Calculated properties

Task: estimate the r2SCAN+D3(BJ) result for AsSeCl (P3m1, no. 156).
Answer: harmonic average of the effective mass of holes over crystal directions 0.843 m_e

When unstrained KNbO3 (P4mm) is measured, the volume is 12.98 Å³/atom (diffraction).
Task: estimate the LDA result for KNbO3 (P4mm) (+2% uniaxial strain along [001]).
Answer: average volume per atom 12.6 Å³/atom

Task: estimate the r²SCAN result for Au5In (P4/mmm, no. 123).
Answer: average volume per atom 18.4 Å³/atom

Task: estimate the GGA-PBEsol result for SrMg4O5 (C2/m, no. 12).
Answer: effective mass of electrons 0.34 m_e